- BaSi2 (P63mc): optB88-vdW average volume per atom 26.7 Å^3/atom; vs observed: BaSi2 (P-3m1): volume 25.20 Å³/atom (diffraction)
- pyrite-type silicon diphosphide: HSE12s average volume per atom 15.3 Å^3/atom; vs observed: volume 15.36 Å³/atom (diffraction)